Nb2Cr3Co [R-3m] was studied in MACE-MPA-0 (machine-learned potential) (remark: without LO-TO splitting), where its maximum zone-center phonon frequency (no LO-TO splitting) equals 238 1/cm.
Within DFT-HSE06, monoclinic Cu2NiSn4 [C2/m] (-1% uniaxial strain along [001]) is found to have an average DOS within approximately ±0.2 eV of the Fermi level of 0.264 states/eV per atom.
Within DFT-HSE06, cubic Mn2MoSi [Fm-3m] is found to have a calculated electronic band gap of 0.00 eV.
Within DFT-PBEsol, trigonal Ga5InP6 [P31m] (remark: doubtful) is found to have an orientationally averaged electronic relative permittivity εr,∞ of 10.52, a direction-averaged lattice contribution to the thermal conductivity at room temperature of 52.78 W/m·K, a basal-plane (⊥ c) lattice thermal conductivity at room temperature of 53.07 W/m·K, a κph ∥ c at room temperature of 52.21 W/m·K, a directionally averaged lattice thermal conductivity at room temperature without isotope scattering of 55.10 W/m·K and a long-wavelength index of refraction (isotropic average) of 3.243.
CaF2 [Fm-3m] (-1% uniaxial strain along [110]) was studied in DFT-r2SCAN, where its calculated minimum direct band gap equals 8.297 eV. In the lab, unstrained CaF2 (Fm-3m) shows a smallest direct gap of 12.1 eV (far-UV reflectance).
Within SOGGA, monoclinic O7Sc2V2 [C2/m] is found to have a net magnetic moment μ of 0.18 Bohr magnetons per atom.
Within DFT-r2SCAN, LiMg3Zn6Al2 [R3m] is found to have a mean atomic volume of 16.4 Å^3/atom.
orthorhombic AlGaInP3 [Pmm2] was studied in DFT-r2SCAN, where its min. optical phonon freq. at Γ (imag. as negative) equals 59.62 1/cm, its direction-averaged lattice contribution to the thermal conductivity at room temperature equals 31.79 W/m·K and its directionally averaged lattice thermal conductivity at room temperature without isotope scattering equals 32.09 W/m·K.
Within r2SCAN+D3(BJ), CdBe3S3Se [Pmm2] is found to have a hole conductivity effective mass (directional harmonic mean) of 0.530 mₑ.
Within rMS-RPBEl, monoclinic Ca5MgSe6 [Cm] (remark: doubtful) is found to have a hole conductivity effective mass (directional harmonic mean) of 6.249 mₑ.
BaLa2Se4 [Fd-3m] was studied in DFT-HSE06, where its calculated minimum direct band gap equals 3.266 eV.
trigonal Cd3Hg3S4Se2 [P3m1] was studied in N12-SX, where its calculated electronic band gap equals 0.54 eV.
tetragonal AuCu2In [P4/mmm] was studied in DFT (LDA), where its mean atomic volume equals 14.5 Å^3/atom.
Ti2HgCl4 [C2/m] was studied in r2SCAN+D3(BJ) (remark: doubtful), where its conduction-band effective mass equals 1.51 mₑ.
rhombohedral BrMg2N [R-3m] was studied in GLLB-SC, where its hole conductivity effective mass (directional harmonic mean) equals 0.689 mₑ.
Within BLYP, monoclinic CsI4In2Tl [P2/m] is found to have a ΔEf of -0.96 eV atom⁻¹.